First-principles data

- rock-salt SnS [Fm-3m]: vdW-DF-C09 calculated bandgap energy 0.0 eV [measured: SnS (Pnma): band gap 1.01 eV (powder, diffuse reflectance spectroscopy)]